First-principles data

rVV10 predicts that hexagonal VMoSe4 (P-6m2, No. 187) has a V/N of 21 Å³ per atom.
PET-OMat-S (machine-learned potential) predicts that In4GaAsP4 (Imm2) has a bulk modulus B0 of 59 GPa.
hybrid DFT (HSE06) gives rhombohedral PbZn4Se2Te3 (R3m, No. 160) (remark: without LO-TO splitting) a highest Γ-point phonon frequency of 216 cm⁻¹.
PBEsol+D3(BJ) gives orthorhombic LaLuAg2Cu2Zn6 (Imm2, No. 44) (remark: doubtful: it includes the strain energy of another functional's geometry) a formation enthalpy of -0.2 eV atom⁻¹.
DFT (PBEsol) predicts that Nb4V2CN5 (P3m1) has a resistivity ρ at 300 K of 24 micro-ohm cm.
revTPSS gives Sc3InN4 (Pmmm) (-1.2% biaxial strain in the (010) plane) a calculated bandgap energy of 0.7 eV.
r2SCAN+D3(BJ)-ATM gives tetragonal ZrAl2Ga (I4/mmm, No. 139) a V/N of 17 Å³ per atom.
DD-r2SCANH gives antiperovskite Mg3NAs (Pm-3m) a calculated bandgap energy of 2.5 eV.
r2SCAN+SOC predicts that tetragonal Cs2MoCl4Br2 (I4/mmm, No. 139) has a highest spin magnetic moment among all atomic sites of 1.691 Bohr magnetons and a largest single-atom μ_orb (magnitude) of 0.017 Bohr magnetons.
TM predicts that MgZrAg (P63/mmc) has a DOS within ~0.2 eV of EF of 0.558 states/eV per atom.
r2SCAN+SOC gives monoclinic HfSnSi2CGe3 (Cm, No. 8) a formation enthalpy of 0.2 eV atom⁻¹.
SCAN+rVV10 predicts that monoclinic Tl2SnZn2Te4 (C2/m, No. 12) has an electron effective mass m* of 0.22 m0.
hybrid DFT (HSE06) gives orthorhombic KLi2F3 (Immm, No. 71) (biaxially strained by +0.8% in the (010) plane) a calculated bandgap energy of 9.3 eV.
mTASK gives rhombohedral Ni2ZrTiO6 (R3, No. 146) a magnetic moment of 0.4 μB per atom.
In the lab, AuGa (Pnma) shows a band gap of 0 eV (a metal, no gap). DFT (PBEsol) predicts that orthorhombic AuGa (Pnma, No. 62) has a calculated bandgap energy of 0.0 eV.
DFT (r2SCAN) predicts that orthorhombic Bi4Se3O4 (Amm2, No. 38) has an electron effective mass m* of 0.44 m0.
In experiments on CdAs2 (I4122), the band gap is 1.0 eV (approximate value, crystalline). HISS+SOC gives CdAs2 (P-3m1) a calculated bandgap energy of 0.0 eV.
DFT (PBEsol) predicts that tetragonal ZrPd2Ag (I4/mmm, No. 139) has a direction-averaged ρλ of 14.66 10⁻¹⁶ Ω m², a resistivity–mean free path product in the basal plane of 14.39 10⁻¹⁶ Ω m², a product of resistivity and electron mean free path along the c direction of 15.24 10⁻¹⁶ Ω m², an isotropic Poisson ratio (VRH) of 0.322, a longitudinal sound velocity vl (polycrystalline) of 5.023 km/s and a polycrystalline transverse sound velocity of 2.571 km/s.
r2SCAN+D4 predicts that monoclinic Ba2AgAuO4 (C2/m, No. 12) (remark: doubtful) has an average high-frequency dielectric constant of 6.808 and a long-wavelength refractive index n∞ averaged over polarisation directions of 2.609.
DFT (r2SCAN) predicts that In2Ga3As5 (Imm2) has a hole effective mass (harmonic mean over directions) of 0.078 m0.
SG4 gives monoclinic CaZrSb2 (Cm, No. 8) a DOS within ~0.4 eV of EF of 0.361 states/eV per atom.
BLYP predicts that MgMoRh2 (P4/mmm) (remark: doubtful) has a ⟨vF⟩ of 4.537 10⁵ m/s.
hybrid DFT (HSE06) predicts that RuGe2 (C2/m) (at 20 GPa) has a lowest q = 0 optical phonon frequency ν_opt (minus sign if imaginary) of 149.5 cm⁻¹.
WC predicts that rhombohedral Ba2NCl (R-3m, No. 166) has a calculated bandgap energy of 0.9 eV.